Compound & Space group & System & Method & Remark & Result & experimental value \\
\hline
trigonal LuInGa$_2$O$_6$ & No. 164 & -3% (0001) biaxial strain, out-of-plane dimension fixed & PET-OMat-S (machine-learned potential) & without LO-TO splitting & top zone-centre optical mode 701 cm-1 & - \\
YTaC2 & R-3m & - & r²SCAN+SOC & - & atomic volume 13.1 Å³/atom & - \\
monoclinic Al$_6$PAs$_5$ & No. 6 & biaxially strained by -4.5% in the (001) plane & DFT (r2SCAN) & - & atomic volume 21.0 Å³/atom & - \\
Ru2Pt & C2/c & - & revPBE & - & atomic volume 14.5 Å³/atom & - \\
rhombohedral InGa$_2$AlO$_6$ & No. 146 & biaxially strained by -3% in the (0001) plane & PBE+D3 & - & effective mass of electrons 0.27 m_e & - \\
monoclinic LiCu$_7$O$_4$ & No. 12 & - & DFT (PBEsol) & - & softest optical mode frequency at q = 0 (negative if unstable) 35.30 cm-1 & - \\
hexagonal WMo$_3$S$_8$ & No. 187 & biaxially strained by -1% in the (0001) plane & PBE+D3(BJ) & - & atomic volume 17.1 Å³/atom & - \\
trigonal HfZrTiN$_3$ & No. 156 & biaxially strained by +1.6% in the (0001) plane & DFT (r2SCAN) & - & calculated band gap E$_g$ 0.00 eV & - \\
tetragonal InSe & No. 140 & -1% [001] uniaxial strain & MACE-MPA-0 (machine-learned potential) & - & atomic volume 29.2 Å³/atom & - \\
WPtS2Se2 & P-3m1 & - & DFT (PBE) & doubtful: it includes the strain energy of another functional's geometry & formation energy per atom -0.30 eV/atom & - \\
cubic SrTi$_2$SnO$_6$ & No. 225 & - & DFT (PBE) & - & effective mass of electrons 0.61 m_e & - \\
Fe6Co6PtNi & P4mm & - & EAM (force field) & without LO-TO splitting & top zone-centre optical mode 291 cm-1 & - \\
NbPtSe2Te2 & Pm & - & r²SCAN+D3(BJ) & - & lattice parameter a 6.196 Å; lattice constant b 3.701 Å; c-axis lattice parameter 6.378 Å; D$_{calc}$ 7.961 g/cm^3; mean nearest-neighbor separation 2.615 Å; interaxial angle β in the conventional cell 91.05 deg & - \\
orthorhombic CSiO$_4$ & No. 44 & at a pressure of 7.5 GPa & mBJ & doubtful & directionally averaged hole effective mass (harmonic mean) 1.849 m_e & - \\
Ni3Sn4 & C2/m & +1% uniaxial strain along [010] & DFT (PBE) & - & lattice parameter a 12.28 Å; lattice constant b 4.140 Å; c-axis lattice parameter 5.256 Å; D$_{calc}$ 8.387 g/cm^3; mean nearest-neighbor separation 2.614 Å; minimum distance from Ni to its nearest neighbors 2.556 Å & Ni3Sn4 (C2/m): a = 12.214, b = 4.06, c = 5.219 Å (diffraction, on the paper's own axes); unstrained Ni3Sn4 (C2/m): density 8.65 g/cm³ (298 K) \\
CsCl-type CsAu & No. 221 & -2% [110] uniaxial strain & B3LYP & - & calculated band gap E$_g$ 1.92 eV & unstrained CsAu (Pm-3m): optical gap 2.6 eV (optical absorption) \\
rhombohedral LaGa$_2$BO$_6$ & No. 155 & - & DFT (PBE) & - & atomic volume 11.2 Å³/atom & - \\
trigonal ZrW$_2$N$_3$ & No. 164 & - & DFT (PBEsol) & - & atomic volume 10.5 Å³/atom & - \\
hexagonal HfTi$_5$N$_6$ & No. 187 & - & MACE-MPA-0 (machine-learned potential) & - & arithmetic mean of the Voigt and Reuss shear moduli 173.0 GPa; Hill-averaged Young's modulus 426.3 GPa; c$_{11}$ 547.6 GPa; c$_{12}$ 152.6 GPa; c$_{13}$ 109.7 GPa; c$_{33}$ 550.2 GPa & - \\
orthorhombic GaAlN$_2$ & No. 31 & - & DFT (r2SCAN) & - & formation energy per atom -1.17 eV/atom & - \\
tetragonal HfZrO$_4$ & No. 115 & +4.5% (001) biaxial strain, out-of-plane dimension fixed & PET-OMat-S+D3(BJ) (machine-learned potential) & - & energy relative to the unstrained structure 75.93 meV atom⁻¹; average in-plane normal stress (+ tensile, − compressive) 21.86 GPa & - \\
trigonal MgZnO$_2$ & No. 156 & - & DFT (r2SCAN) & - & atomic volume 11.8 Å³/atom & - \\
rhombohedral ErHf$_4$Mn$_5$Sn$_5$ & No. 160 & - & DFT (PBE) & - & lattice parameter a 4.495 Å; c-axis lattice parameter 55.39 Å & - \\
tetragonal Y$_2$PdInGe$_4$ & No. 123 & - & LAK & doubtful: it includes the strain energy of another functional's geometry & formation energy per atom -0.35 eV/atom & - \\
Hf2ZrSnS8 & P-42m & at 5 GPa & DFT (LDA) & - & lattice parameter a 6.065 Å; c-axis lattice parameter 6.108 Å; D$_{calc}$ 6.085 g/cm^3; mean nearest-neighbor separation 2.453 Å; mean distance d$_{avg}$ of the 4 nearest atoms from the Sn site 2.383 Å & - \\
CdPb5O6 & - & sheet, -0.5% uniaxial strain in its plane, at right angles to a shortest lattice vector & DFT (PBEsol) & - & lattice parameter a 4.274 Å; lattice constant b 11.42 Å; mean nearest-neighbor separation 2.246 Å; separation of the outermost nuclei along the surface normal 2.490 Å; minimum distance from Pb to its nearest neighbors 2.267 Å; largest Pb–ligand distance in the first coordination shell 2.376 Å & - \\
cubic TaTe$_2$ & No. 205 & - & DFT (r2SCAN) & - & atomic volume 26.9 Å³/atom & TaTe2 (C2/m): volume 26.32 Å³/atom (diffraction) \\
orthorhombic LiMnRuO$_4$ & No. 74 & - & DFT (r2SCAN) & - & net magnetic moment μ 0.28 μB per atom & - \\
fluorite MgF$_2$ & - & - & DFT (PBE) & - & softest optical mode frequency at q = 0 (negative if unstable) 234.3 cm-1 & - \\
B2 NiGa & No. 221 & - & DFT (PBE) & - & atomic volume 12.4 Å³/atom & volume 12.09 Å³/atom (diffraction) \\
hexagonal BaAgBi & No. 194 & at a pressure of 1 GPa & optB86b-vdW & - & atomic volume 31.7 Å³/atom & BaAgBi (P63/mmc) at ambient pressure: volume 32.17 Å³/atom (293 K, diffraction) \\
orthorhombic TaTi$_2$VSi$_4$ & No. 25 & - & LAK & doubtful: it includes the strain energy of another functional's geometry & formation energy per atom -0.30 eV/atom & - \\